Computed values

DFT (r2SCAN) run on Li3LuF6 (Cmc21) finished: energy of formation = -3.57 eV per atom
r2SCAN+rVV10 run on AgInTe2 (Pmc21) finished: volume = 33.4 Å³ per atom [lab value: AgInTe2 (I-42d): volume 33.02 Å³/atom (diffraction)]
DFT (r2SCAN) run on NbMoF8 (Cmmm) finished: volume = 12.7 Å³ per atom
DFT (r2SCAN) run on Na6MgSi8 (Pa-3) finished: volume = 26.0 Å³ per atom
DFT (r2SCAN) run on B5C2 (C2/m) finished: calculated least direct gap = 3.09 eV
r2SCAN+rVV10 run on Bi2Th3O7Te2 (P-3m1) finished: calculated band gap = 0.72 eV
DFT (r2SCAN) run on cubic perovskite BaOsO3 finished: largest atomic moment = 0.88 μB, magnetisation = 0.33 T, size of the spin polarisation at Fermi level = 28 %
DFT (r2SCAN) run on Rb2Sr(O2)2 (Fddd) finished: energy of formation = -1.55 eV per atom
DFT (r2SCAN) run on K4IrO4 (C2/m) finished: calculated band gap = 1.07 eV
r2SCAN+rVV10 run on Rb2Cd2O3 (P21/c) finished: density = 5.52 g/cm³, energy above competing phases = 2 meV/atom, cohesive energy = 3.14 eV/atom
DFT (PBE) run on NaMn2O4 (R3m) finished: energy of formation = -1.73 eV per atom
DFT (r2SCAN) run on La2Au3Zn3Sb2 (P-4m2) finished: volume = 22.5 Å³ per atom
DFT (PBE) run on Na3Cr4O8 (R-3m) finished: energy of formation = -1.86 eV per atom
r2SCAN+rVV10 run on CsNa2Au3S3 (Pmma) finished: volume = 26.0 Å³ per atom
r2SCAN+U run on KNiRhF6 (F-43m) finished: calculated least direct gap = 1.95 eV
DFT (r2SCAN) run on hcp Tc (P63/mmc), (0001) surface finished: surface energy = 2.34 J/m²
DFT (r2SCAN) run on Ba2AgWO6 (C2/m) finished: volume = 14.7 Å³ per atom
r2SCAN+rVV10 run on Rb3Sb2 (P4/mbm) finished: density = 3.63 g/cm³, energy above competing phases = 88 meV/atom, cohesive energy = 2.09 eV/atom, states at Fermi level = 0.44 per eV per atom
DFT (r2SCAN) run on sodium lutetium tetrafluoride (NaLuF4) (I41/amd) finished: volume = 12.6 Å³ per atom
a fit to the RPA's screening (on r2SCAN's bands) run on ZnInPS (I212121) finished: inverse range of the screening = 1.22 Å⁻¹
DFT (PBE) run on SrUAu6Si2 (P4mm) finished: energy of formation = -0.36 eV per atom
DFT (r2SCAN) run on Mn2GeO6 (P42/mnm) finished: density = 5.56 g/cm³, energy above competing phases = 6 meV/atom, cohesive energy = 4.98 eV/atom
a test of r2SCAN+U's magnetic order (no splitting calculated) run on nickel tantalate (NiTa2O6) (P42/mnm) finished: mean altermagnetic splitting in HSE06 = 0.000 eV
r2SCAN+U run on MnHAsO3 (P-1) finished: energy of formation = -1.47 eV per atom
r2SCAN+rVV10 run on FrRaF3 (R-3c) finished: energy of formation = -3.52 eV per atom
DFT (PBE) run on MnMoF6 (R-3) finished: net moment = 0.38 μB per atom
DFT (PBE) run on Pt3In7 (Im-3m) finished: energy of formation = -0.42 eV per atom
hybrid DFT (HSE06) run on NaAuF6 (R-3) finished: calculated band gap = 4.54 eV
hybrid DFT (HSE06) run on Cs2SiBr6 (Fm-3m) finished: calculated least direct gap = 2.71 eV
DFT (r2SCAN) run on GdTiVN4 (Amm2) finished: net moment = 0.99 μB per atom
r2SCAN+rVV10 run on K2BaI4 (Pbam) finished: energy of formation = -1.83 eV per atom
DFT (r2SCAN) run on LuGa3 (Pm-3m) finished: density = 8.84 g/cm³, energy above competing phases = -25 meV/atom, cohesive energy = 3.71 eV/atom, states at Fermi level = 0.41 per eV per atom